ordered Hf0.25Zr0.75Se3 (Cm), +1.5% strain applied along the [010] axis by SevenNet-0+D3(BJ) (machine-learned potential) -> V/N 22.4 Å³ per atom
C6H2Br2N2O (P212121) by HSE06+D3(BJ) (remark: doubtful) -> hole conductivity effective mass (directional harmonic mean) 4.847 m₀
Co4NbLa (F-43m) by r2SCAN meta-GGA -> computed bandgap 0.00 eV
PbTlBr3 (Pnma) by HSE06 hybrid DFT -> computed smallest direct gap 3.604 eV
ordered SrNiSn0.5Si1.5 (Cm), +0.75% strain applied along the [100] axis by HISS -> V/N 19.5 Å³ per atom
AlCo3Sc2 (P6_3/mmc) by DFT-LDA (remark: doubtful: it includes the strain energy of another functional's geometry) -> heat of formation -0.52 eV atom⁻¹
NiCoV2Si2 (P-4m2), -1% equibiaxial strain in (001) by DFT (PBEsol) -> V/N 13.0 Å³ per atom
Co9CrSc2 (P4/mmm) by PBEsol+SOC (remark: doubtful) -> electronic density of states near the Fermi level (within about 0.4 eV) 1.310 states/eV per atom, highest spin magnetic moment among all atomic sites 1.290 μB, maximum absolute local orbital moment 0.086 μB
HgCuAgGeTe4 (I-4), -0.8% strain applied along the [110] axis by optPBE-vdW -> strain-induced change in total energy 0.234 meV/atom, stress along the uniaxial loading direction (positive for tension) -0.290 GPa
VPd3 (Pm-3m), +1% biaxial strain in the (001) plane by DFT (PBEsol) -> V/N 14.3 Å³ per atom [experiment: unstrained VPd3 (I4/mmm): volume 14.34 Å³/atom (diffraction)]
VTaSc2O8 (Amm2) by vdW-DF -> computed bandgap 3.28 eV
Ca3NiMnO6 (R-3c), -3.6% biaxial strain in the (11-20) plane, other dimensions held by TASK (remark: not the ground state) -> net magnetic moment μ 0.45 μB per atom
Ag5Pd4 (Immm), +3% equibiaxial strain in (100) by DFT (PBEsol) -> V/N 16.2 Å³ per atom
CuKH3 (I4/mmm), same cell size and shape as KAuH3 by GW (G0W0 from r2SCAN) -> computed smallest direct gap 2.589 eV
Ti3NbMn4 (Fmmm) by HSE06 hybrid DFT (remark: doubtful: it includes the strain energy of another functional's geometry) -> heat of formation 0.56 eV atom⁻¹
GaCdMn4C2 (P-6m2), same cell size and shape as Mn4ZnGaC2 by r2SCAN meta-GGA -> electronic density of states near the Fermi level (within about 0.2 eV) 0.344 states/eV per atom, spin polarization around the Fermi energy -34.08 %, highest spin magnetic moment among all atomic sites 2.706 μB
LiBSe2 (I-42d) by HSE06 hybrid DFT -> CBM effective mass 0.39 m₀
MnSnO4 (P2_1/c) by DFT (PBEsol) -> net magnetic moment μ 0.00 μB per atom
Zn2HgPbSe4 (P3m1) by TASK -> hole conductivity effective mass (directional harmonic mean) 0.717 m₀
ZrCo2Ge3 (I4/mmm), -1% biaxial strain in the (001) plane by DFT (PBEsol) -> computed bandgap 0.00 eV
MnInI3 (C2/m) by TM -> highest spin magnetic moment among all atomic sites 4.336 μB
Co2ZrSi3 (I4/mmm) by DFT (PBEsol) -> heat of formation -0.76 eV atom⁻¹
NiPdF6 (R-3), AFM ↑↓↑↓ by HSE06 hybrid DFT -> highest spin magnetic moment among all atomic sites 1.753 μB, energy measured from the state obtained with initially parallel spins 1.163 meV per Ni atom
Fe3MnB4 (C2/m) by DFT (PBEsol) -> V/N 7.8 Å³ per atom